WAu$_3$ (Pmmn, no. 59), under uniaxial strain of +1.5% in the [010] direction by AM05 → atomic volume 16 Å³ per atom
Y$_4$H$_{11}$F (Cm, no. 8), in the La$_4$H$_{11}$F lattice by LDA (remark: doubtful: the gap is so narrow that the bands may be crossed or inverted) → computed E$_g$^dir 0.736 eV
Sb4SeSTe4 (Pm) by r2SCAN+D3(BJ) → computed E$_g$^dir 0.403 eV
Mg$_2$Zn$_5$Se$_2$Te$_5$ (R3m, no. 160) by PBEsol → CBM effective mass 0.12 m_0
Ge2H2Cl4 (P21/c) by G0W0+BSE → binding energy E$_{bind}$ of the lowest momentum-direct exciton 1.545 eV, lowest bright exciton energy 5.475 eV, refractive index at 589 nm including excitonic effects 1.801
SiCl2F3Br (Cmce), at 0.5 GPa by r2SCAN+D3(BJ) → CBM effective mass 2.36 m_0
Ti$_4$Rh$_4$Bi$_3$As (P$\bar{4}$3m, no. 215) by SOGGA (remark: without LO-TO splitting) → highest optical phonon frequency at Γ 263 cm^-1
Au4TeSeS6 (P1) by r2SCAN (remark: doubtful: two programs disagree under PBEsol) → computed energy band gap 1.1 eV
Zr$_2$WAl (P4/mmm, no. 123), in the Ti$_2$WAl lattice by PET-MAD-S 1.6 (machine-learned potential) → Voigt–Reuss–Hill shear modulus 55.76 GPa, Young's modulus E in the Hill approximation 153.6 GPa, elastic stiffness constant C$_{11}$ 272.9 GPa, elastic stiffness constant C$_{12}$ 186.8 GPa, elastic stiffness constant C$_{13}$ 188.7 GPa, elastic stiffness constant C$_{33}$ 217.8 GPa
Nb$_3$P$_4$ (Immm, no. 71) by optB86b-vdW → E$_f$ -0.3 eV per atom
FeGa$_6$Ge$_2$ (P$\bar{6}$2m, no. 189) by LDA → near-Fermi-level density of states (DOS, window half-width ≈ 0.2 eV) 0.369 states/eV per atom
Mg$_2$Cd$_2$S$_2$SeTe (Amm2, no. 38) by PBEsol → atomic volume 27 Å³ per atom
ScBiO$_3$ (Cc, no. 9), under uniaxial strain of +1.5% in the [001] direction by HSE06 → computed energy band gap 3.8 eV
KSc2NbO6 (R3) by LAK (remark: doubtful: it includes the strain energy of another functional's geometry) → E$_f$ -3.2 eV per atom
Mg2ZrSnO6 (R3) by rigid-ion Morse (force field) → lowest optical phonon frequency at Γ (imaginary shown as negative) 195.3 cm^-1
HfNbSe$_2$Te$_2$ (Cm, no. 8) by rVV10 → E$_f$ -0.8 eV per atom
Au$_5$Ag$_4$ (I4/mmm, no. 139) by r2SCAN+rVV10 → near-Fermi-level density of states (DOS, window half-width ≈ 0.2 eV) 0.262 states/eV per atom
Cr2NbWN4 (P3m1) by PET-OMat-S (machine-learned potential) → atomic volume 12 Å³ per atom
ordered CdS$_{0.75}$Se$_{0.25}$ (Pm, no. 6) by r2SCAN → relative energy vs. Pmn21 ordering 2.123 meV atom⁻¹
ordered Hg$_{0.5}$Zn$_{0.5}$Te (P3m1, no. 156) by HSE06 → E$_f$ -0.4 eV per atom
HfMnRhGe (F$\bar{4}$3m, no. 216) by HSE06 → Poisson's ratio (Hill) 0.274, longitudinal sound speed in the polycrystalline material 5.469 km s⁻¹, aggregate shear-wave velocity V$_S$ 3.050 km s⁻¹, Debye temperature (elastic) 415.4 K
LaCdPS (R-3m) by PBEsol → atomic volume 24 Å³ per atom
hexagonal WO$_3$ (P6/mmm, no. 191), under +3.38% shear between [1$\bar{1}$00] and [0001] by DD-PBE0 → computed E$_g$^dir 2.281 eV [observed: unstrained WO3 (P21/c): smallest direct gap 3.5 eV (direct optical gap, photoelectrochemical)]
Co$_2$NiGa (P4/mmm, no. 123) by LDA → net magnetization 0.7 Bohr magnetons per atom
CuInSeS (P1, no. 1), P1 configuration, 58% heteroatomic pairs by HISS (remark: doubtful: it includes the strain energy of another functional's geometry) → relative energy vs. Cc ordering 41.32 meV atom⁻¹
Nb$_2$Co$_8$NiTi (P3m1, no. 156) by PBEsol+DMFT → largest long-lived d-shell local moment in the paramagnetic state 0.364 μ_B, maximum instantaneous local moment of a d shell 1.750 μ_B, mass enhancement factor 1.506
C18H12N4 (P-1), +3% biaxial strain in the (001) plane, other dimensions held by non-SCC DFTB+LJ (tight binding) (remark: doubtful) → harmonic mean of the directional hole effective masses 7.603 m_0
Ni2AuTe6 (P-31m) by PBEsol → elastic stiffness constant C$_{33}$ 79.61 GPa, elastic stiffness constant C$_{44}$ 29.90 GPa, Poisson's ratio (Hill) 0.299, longitudinal sound speed in the polycrystalline material 3.554 km s⁻¹, aggregate shear-wave velocity V$_S$ 1.903 km s⁻¹, Debye temperature (elastic) 221.9 K
delta-NbN, in the HfN lattice by LAK → average v$_F$ 7.969 10⁵ m/s
Bi2PbO5 (Cmc21), on the lattice of Bi2GeO5 by HSE06 → absorption edge at α = 10 μm⁻¹ 3.016 eV, reflectivity R(λ = 589 nm) 19.65 %, real part of the complex refractive index at 589 nm 2.593, extinction coefficient k at 589 nm 0.006, real part of the complex refractive index at 193 nm 2.669, extinction coefficient k at 193 nm 0.754
A15 Ta$_3$Sn, ε$_{biax}$ = +2% in the (110) plane by CHGNet 0.3.0 (machine-learned potential) → atomic volume 19 Å³ per atom [observed: unstrained Ta3Sn (Pm-3n): volume 18.36 Å³/atom (diffraction)]
CsInMo2O8 (P-3m1), +2.4% uniaxial strain along [11-20], other dimensions held by PBEsol → strain energy E$_s$ 2.251 meV atom⁻¹, uniaxial stress σ (positive in tension) 1.788 GPa